Simulation summary

Calculations on Rb2AmP4O12 (I-4) with HSE06 yield a theoretical band gap of 2.05 eV. Calculations on trigonal Tl2ZrP2O8 (P-3) with r2SCAN yield a theoretical band gap of 4.41 eV. With HSE06, we obtain for monoclinic Mn8Ca7SrO23 (Pm) a theoretical band gap of 0.00 eV. With r2SCAN, we obtain for rhombohedral InAgK2F6 (R-3) a theoretical band gap of 2.53 eV. With HSE06, we obtain for monoclinic AmAl2Br8 (P2/c) a theoretical band gap of 2.60 eV. Calculations on rhombohedral potassium fluoroboratoberyllate (R32) with GW (G0W0 from r²SCAN) yield a theoretical band gap of 10.14 eV. Experimentally, it has an optical gap of 8.43 eV (UV absorption edge). With HSE06, we obtain for monoclinic SnY4TeSe2 (P2/m) a theoretical band gap of 0.00 eV. Calculations on Fe3O(TeO3)3Cl (P21/c) with r²SCAN+U yield a theoretical band gap of 2.33 eV. Calculations on beta-KrF2 (P42/mnm) with HSE06 yield a theoretical band gap of 4.77 eV. With HSE06, we obtain for Mg6Bi3Sb (Cmc21) a theoretical band gap of 0.81 eV. With r2SCAN, we obtain for tetragonal GaIr2LaSi (P4/nmm) a theoretical band gap of 0.00 eV. Calculations on perovskite TiYO3 (Pnma) with HSE06 yield a theoretical band gap of 2.16 eV. In experiments on it, the band gap is 1.0 eV (orthorhombic perovskite, Mott gap). Calculations on cubic CuFe4Hf (F-43m) with r2SCAN yield a theoretical band gap of 0.00 eV. Calculations on eta-carbide Ni6W6C with r2SCAN yield a theoretical band gap of 0.00 eV. Calculations on monoclinic Au5Ag5Pd2 (C2/m) with HSE06 yield a theoretical band gap of 0.00 eV. Calculations on LiCu2VSe4 (P-42m) with HSE06 yield a theoretical band gap of 1.61 eV. With HSE06, we obtain for monoclinic TlSbC2O6 (C2/c) a theoretical band gap of 4.42 eV. With HSE06, we obtain for tetragonal WNb9O25 (P4/n) a theoretical band gap of 0.12 eV. With HSE06, we obtain for rhombohedral Sc8CTe4Se3 (R-3m) a theoretical band gap of 0.00 eV. Calculations on trigonal IrSnSrO6 (P-31c) with HSE06 yield a theoretical band gap of 1.86 eV. Calculations on monoclinic KN2H6S (C2/c) with r²SCAN+rVV10 yield a theoretical band gap of 0.00 eV. Calculations on RbInAs2O7 (P-1) with HSE06 yield a theoretical band gap of 4.81 eV. With HSE06, we obtain for tetragonal YbCa2SbBr3 (P4/mmm) a theoretical band gap of 1.85 eV. Calculations on La4AuTe3 (Cmmm) with HSE06 yield a theoretical band gap of 0.00 eV. With HSE06, we obtain for monoclinic CdLi2Cs2Cl6 (C2/m) a theoretical band gap of 5.27 eV. With HSE06, we obtain for C3H5N7O7 (Pc) a theoretical band gap of 3.63 eV. Calculations on ScMo2O6 (P21) with HSE06 yield a theoretical band gap of 0.97 eV. Calculations on SbF3 (Pnma) with HSE06 yield a theoretical band gap of 6.29 eV. Experimentally, SbF3 (Ama2) has an optical gap of 4.3 eV (UV-vis-NIR absorption edge). With HSE06, we obtain for monoclinic PuNaRbO3 (P2_1/m) a theoretical band gap of 3.18 eV. With r²SCAN+U, we obtain for triclinic magnesium manganese(III) oxide (P1) a theoretical band gap of 0.63 eV. Calculations on monoclinic zirconium disulphide (C2/m) with HSE06 yield a theoretical band gap of 1.79 eV. In the lab, ZrS2 (P-3m1) shows a band gap of 1.7 eV. With HSE06, we obtain for tetragonal CeBa2NaF8 (I-4m2) a theoretical band gap of 4.70 eV.